DFT (PBE) gives δ-HfN a second-order elastic constant C44 of 118.8 GPa, an isotropic Poisson ratio (VRH) of 0.256, a v_L (polycrystal) of 5.932 km s⁻¹, a v_t (polycrystal) of 3.397 km s⁻¹ and a Debye temperature from elastic constants of 494.7 K. When it is measured, the C44 is 150 GPa (295 K, neutron scattering), the Poisson's ratio is 0.25 (cubic) and the Debye temperature is 291 K (NaCl type, 298 K, diffraction, X-ray Debye-Waller factors). MACE-MPA-0 (machine-learned potential) gives rhombohedral HfWCSn (space group R3m, rhombohedral) a second-order elastic constant C44 of 56.53 GPa, an isotropic Poisson ratio (VRH) of 0.317, a v_L (polycrystal) of 4.293 km s⁻¹, a v_t (polycrystal) of 2.224 km s⁻¹ and a Debye temperature from elastic constants of 294.2 K.